DFT results

[DFT-r2SCAN] durangite (NaAl(AsO4)F): ΔH_f = -2.45 eV per atom
[r2SCAN+rVV10] Sr3CdO4 in Cmmm: ΔH_f = -2.58 eV per atom
[DFT-r2SCAN] cubic strontium titanium trioxide: ΔH_f = -3.45 eV per atom [observed: formation enthalpy -3.4666 eV/atom (298 K)]
[r2SCAN+rVV10] CaH (calcium monohydride) in P4/nmm: ΔH_f = -0.50 eV per atom
[r2SCAN+rVV10] 3R-moly disulfide in R3m: ΔH_f = -0.99 eV per atom [observed: MoS2 (P63/mmc): formation enthalpy -275.4 kJ/mol (298 K)]
[DFT-r2SCAN] Li2AcCu9 in R-3m: ΔH_f = -0.05 eV per atom
[r2SCANh] Zn8Al15BO32 in R-3m: ΔH_f = -2.83 eV per atom
[DFT-r2SCAN] Mg8Zr16N23Se in Pm, treated as non-magnetic: ΔH_f = -1.68 eV per atom
[DFT-r2SCAN] Sc36CP12S24 in Pmm2, treated as non-magnetic: ΔH_f = -1.95 eV per atom
[DFT-r2SCAN] Li5Tl2 in R-3m: ΔH_f = -0.27 eV per atom
[DFT-r2SCAN] Cu6TiMoSe8 in P-42m: ΔH_f = -0.54 eV per atom
[DFT-r2SCAN] YU2O7 in R-3m: ΔH_f = -3.55 eV per atom
[r2SCAN+rVV10] TiCrC2 in R-3m: ΔH_f = -0.46 eV per atom
[DFT-r2SCAN] Ni3Ga in Pm-3m: ΔH_f = -0.28 eV per atom
[r2SCAN+rVV10] MoIn31Sn16S16 in P2: ΔH_f = -0.25 eV per atom
[DFT-r2SCAN] Fe6Ge2B in P-62m: ΔH_f = -0.10 eV per atom
[r2SCAN+rVV10] La6Ir2O in P21/c: ΔH_f = -1.11 eV per atom
[DFT-r2SCAN] Pd2TiIn in Fm-3m: ΔH_f = -0.62 eV per atom
[DFT-r2SCAN] HfTiN in P-3m1: ΔH_f = -1.35 eV per atom
[DFT-r2SCAN] NbTe5 in Cmcm: ΔH_f = -0.27 eV per atom
[DFT-r2SCAN] tetragonal strontium hafnium oxide: ΔH_f = -3.65 eV per atom [observed: SrHfO3 (monoclinic): formation enthalpy -1783.6 kJ/mol (298 K)]
[r2SCAN+rVV10] MgRh3In3 in R-3m: ΔH_f = -0.52 eV per atom
[r2SCAN+rVV10] VS5 in C2/c, treated as non-magnetic: ΔH_f = -0.42 eV per atom
[DFT-r2SCAN] SmFe6Ga6 in Immm: ΔH_f = -0.26 eV per atom
[DFT-r2SCAN] ZrTi2 in P6/mmm: ΔH_f = 0.03 eV per atom
[DFT-r2SCAN] Mg6Cu2In in P-62m: ΔH_f = -0.02 eV per atom
[HSE06+D3] LaSc15In16S48 in P1: ΔH_f = -1.42 eV per atom
[DFT-r2SCAN] Ni5Zn2Si in I4/mmm: ΔH_f = -0.31 eV per atom
[r2SCAN+rVV10] LiZn3Ga in Cmcm: ΔH_f = -0.13 eV per atom
[r2SCAN+rVV10] HgInPSe in R3m: ΔH_f = -0.31 eV per atom
[DFT-r2SCAN] Ni4Pb3Sn in Pmmn: ΔH_f = 0.01 eV per atom
[r2SCAN+rVV10] La2Zr2O7 in Fd-3m: ΔH_f = -3.85 eV per atom [observed: formation enthalpy -4102 kJ/mol, or -3.865 eV/atom (powder, 298 K, high-temperature oxide melt drop solution calorimetry)]